Q: What does r2SCAN+rVV10 give for RbSH (No. 87)?
A: The bulk elastic modulus is 20 GPa.

Q: What does r2SCAN+U give for Mg3Mn5O4(BO3)4 (No. 1)?
A: The bulk elastic modulus is 134 GPa.

Q: What does DFT (r2SCAN) give for Cu2PtGa (No. 123)?
A: The bulk elastic modulus is 179 GPa.

Q: What does r2SCAN+rVV10 give for Nb5Te2 (No. 139)?
A: The bulk elastic modulus is 76 GPa.

Task: estimate the DFT (r2SCAN) result for BiNiSe (No. 198).
Answer: bulk elastic modulus 89 GPa

Task: estimate the r2SCAN+rVV10 result for GaBi2Te (P4/mmm).
Answer: bulk elastic modulus 50 GPa

Task: estimate the DFT (PBEsol) result for SrMg6In4 (P-6m2).
Answer: bulk elastic modulus 40 GPa

Q: What does DFT (r2SCAN) give for Mg3Ni2Si2 (No. 57)?
A: The bulk elastic modulus is 90 GPa.

Q: What does DFT (r2SCAN) give for UCo4B (No. 191)?
A: The bulk elastic modulus is 180 GPa.

Q: What does r2SCAN+U+rVV10 give for In2V2O7 (No. 227)?
A: The bulk elastic modulus is 221 GPa.

Task: estimate the DFT (r2SCAN) result for Ag2GeSe2S (No. 36).
Answer: bulk elastic modulus 50 GPa

Task: estimate the r2SCAN+rVV10 result for delafossite AgInO2 (R-3m).
Answer: bulk elastic modulus 132 GPa

Q: What does DFT (r2SCAN) give for ZrFeGe2 (No. 55)?
A: The bulk elastic modulus is 132 GPa.

Q: What does DFT (r2SCAN) give for Ga2GeO5 (No. 58)?
A: The bulk elastic modulus is 132 GPa.

Task: estimate the DFT (r2SCAN) result for wolframite-type NaScW2O8 (nonmagnetic calculation).
Answer: bulk elastic modulus 126 GPa

Task: estimate the DFT (r2SCAN) result for MnWO4 (P2/c).
Answer: bulk elastic modulus 139 GPa
Measurements on it find a bulk modulus of 131 GPa (single crystal, high-pressure single-crystal diffraction of Macavei and Schulz).